Simulation summary

DFT-PBEsol predicts that Al₂SiSe [I-42d] has a volume of 23.3 Å³ per atom.
r2SCAN+D3(BJ)-ATM predicts that Rb₂NaTa₃O₉ [P-3m1] has a volume of 12.8 Å³ per atom.
WC predicts that BaBiO₂I [I4mm] has a volume of 23.7 Å³ per atom. As measured, BaBiO2I (Cmcm) has a volume of 24.69 Å³/atom (diffraction).
MACE-MPA-0+D3(BJ) (machine-learned potential) predicts that Zr2TiS3H3Br3 [Cm] has a volume of 17.9 Å³ per atom.